Calculated properties

At the DFT-PBE level, Ni₆PtFe in No. 225 shows a theoretical energy gap of 0.00 eV.
According to PET-OMat-S (machine-learned potential), CuPt₂Co₆Fe₅ in No. 99 (remark: without LO-TO splitting) has a highest-frequency Γ mode without LO–TO splitting of 277 cm⁻¹.
According to DFT-PBEsol, IrRu in No. 12 has a D_calc of 17.78 g/cm^3, a mean distance to the closest neighbouring atom of 2.668 Å, an a of 8.908 Å, a unit cell dimension b of 2.682 Å, a unit-cell parameter c of 4.656 Å and a β (conventional cell) of 99.96 °.
At the TPSS level, VAlO₂Se₂ in No. 65 (same cell size and shape as AlTaO₂Se₂) shows a density of states within about 0.2 eV of the Fermi energy of 0.551 states/eV per atom, a spin polarization P close to the Fermi level of 50.97 % and a maximum atom-resolved spin moment of 1.245 μ_B.
At the DFT (r2SCAN) level, Pb₂Be₂As₃P in No. 160 shows an electronic DOS g(E_F) of 0.087 states/eV per atom.
At the DFT-PBEsol level, Mo₄W₂TaTi in No. 166 shows an average volume per atom of 15.6 Å³ per atom.
At the SevenNet-0 (machine-learned potential) level, InBNSb in R3m (remark: doubtful: it relaxed to a cell whose proportions differ from the given one's by over 8%) shows a G_Hill of 17.77 GPa, a polycrystalline Young's modulus (Hill) of 48.47 GPa, an elastic tensor component C11 of 83.43 GPa, an elastic tensor component C12 of 50.01 GPa, an elastic tensor component C13 of 38.29 GPa and an elastic tensor component C33 of 115.8 GPa.
According to DFT-PBE, NaCl-type MnTe (remark: not the ground state; doubtful) has an unscreened plasma energy averaged over polarisation directions of 5.011 eV.
According to DFT-PBEsol, SnSi2CGe2 in Imm2 (+1% biaxial strain in the (001) plane) has an a of 3.650 Å, a unit cell dimension b of 3.876 Å, a unit-cell parameter c of 16.32 Å, a D_calc of 4.780 g/cm^3, a mean distance to the closest neighbouring atom of 2.235 Å and a minimum first-shell coordination distance d_min of C of 2.041 Å.
At the DFT-PBE level, a freestanding sheet of Sb₂Se₂Te (uniaxially strained in-plane by +1.5%, normal to a shortest lattice vector) shows an ionization potential of 5.54 eV.
According to DFT-PBE, Bi2GaInS6 in P-6m2 has an average volume per atom of 25.6 Å³ per atom.
According to DFT (LDA), cubic VSrO₃ in No. 221 (moments aligned ferromagnetically) has an E_form of -3.16 eV/atom.
According to DFT (LDA), a freestanding sheet of InSe (in-plane ε_xx = ε_yy = -0.75%) has an ionization potential of 6.10 eV.
According to DFT-PBEsol, PbBiBa₂S₆ in No. 12 has a density of states within about 0.2 eV of the Fermi energy of 0.560 states/eV per atom.
At the DFT-PBE level, tetragonal perovskite TiPbO₃ (+1.5% uniaxial deformation along [100]) shows a unit-cell parameter c of 4.722 Å, a D_calc of 7.147 g/cm^3, a mean distance to the closest neighbouring atom of 1.991 Å, a minimum first-shell coordination distance d_min of O of 1.740 Å, a maximum first-shell bond length around oxygen of 2.012 Å and an average lateral strain of -0.732 %. When unstrained TiPbO3 (P4mm) is measured, the density is 7.9 g/cm³ (single crystal). When unstrained TiPbO3 (tetragonal perovskite, P4mm) is measured, a = 3.904, c = 4.15 Å (298 K).
At the SCAN level, Pt2Ni2GeSi3 in Pm shows a density of states within about 0.2 eV of the Fermi energy of 0.320 states/eV per atom.
At the WC level, wurtzite-stannite SnZnCu₂S₄ (remark: doubtful: the gap is so narrow that the bands may be crossed or inverted) shows a theoretical energy gap of 0.04 eV.
At the MACE-MPA-0 (machine-learned potential) level, Al₇CuCo₄Rh₂ in No. 38 shows an average volume per atom of 12.4 Å³ per atom.
At the DFT-PBEsol level, Ni₃Mn₃AsP₂ in No. 174 (-1.2% biaxial strain parallel to (0001)) shows an a of 5.813 Å, a unit-cell parameter c of 3.472 Å, a D_calc of 7.808 g/cm^3, a mean distance to the closest neighbouring atom of 2.247 Å, a minimum first-shell coordination distance d_min of As of 2.245 Å and a maximum first-shell bond length around arsenic of 2.245 Å.
According to DFT-PBEsol, a freestanding sheet of GaAl₂In₃Se₄Te₂ (ε = +3% along the shortest lattice translation, zero transverse strain) has a mean distance to the closest neighbouring atom of 2.535 Å, a height difference Δz between the highest and lowest atoms of 5.502 Å, a minimum first-shell coordination distance d_min of Ga of 2.439 Å and a maximum first-shell bond length around gallium of 2.609 Å.
According to SevenNet-l3i5 (machine-learned potential), CSn₉ in No. 82 has an E_form of 0.28 eV/atom.
According to AM05, Au₂Ag₃Zr₃ in No. 25 (remark: doubtful: it includes the strain energy of another functional's geometry) has an E_form of -0.16 eV/atom.
At the revPBE level, AuAg3 in Cmmm shows a density of states within about 0.2 eV of the Fermi energy of 0.296 states/eV per atom and an average band velocity magnitude at E_F of 12.27 10⁵ m/s.
According to DFT-PBEsol, PbCd₃Se₄ in No. 38 has an average volume per atom of 30.7 Å³ per atom.
According to rSCAN, rock-salt ZrN in Fm-3m (-0.8% uniaxial strain along [001]) has an average volume per atom of 11.9 Å³ per atom. When unstrained ZrN (Fm-3m) is measured, the volume is 11.99 Å³/atom (diffraction).
At the DFT-PBEsol level, CoCu in R-3m shows a density of states within about 0.2 eV of the Fermi energy of 0.993 states/eV per atom, an average band velocity magnitude at E_F of 3.383 10⁵ m/s, a spin polarization P close to the Fermi level of -65.66 %, a maximum atom-resolved spin moment of 1.567 μ_B and an energy per atom referenced to the P6̄m2 structure of -11.38 meV/atom.
At the DFT-PBE level, FeLaSi in No. 109 shows a D_calc of 5.932 g/cm^3, a mean distance to the closest neighbouring atom of 2.626 Å, an a of 4.209 Å, a unit-cell parameter c of 14.09 Å and a mean Fe-site bond distance (CN = 3) of 2.389 Å.
According to HSE06@PBE, Sn₅GeSi₄ in No. 44 (-3% biaxial strain parallel to (001)) has a theoretical minimum direct band gap of 1.410 eV.
At the rev-vdW-DF2 level, SnGeSSe₃ in No. 156 (remark: doubtful: the gap is so narrow that the bands may be crossed or inverted) shows a theoretical minimum direct band gap of 0.503 eV.
At the DFT (LDA) level, ZnPbSSe in No. 156 (+3% uniaxial deformation along [0001]) shows an average volume per atom of 23.6 Å³ per atom.
At the DFT-PBE level, ScN in F-43m (on the lattice of InN) (remark: without LO-TO splitting) shows a highest-frequency Γ mode without LO–TO splitting of 406 cm⁻¹. As measured, ScN (Fm-3m) has a highest zone-centre phonon of 340.7 cm⁻¹ (film, spectroscopic ellipsometry).
According to DFT-PBE, Zr₂GeSiO₈ in No. 82 has a theoretical minimum direct band gap of 4.274 eV.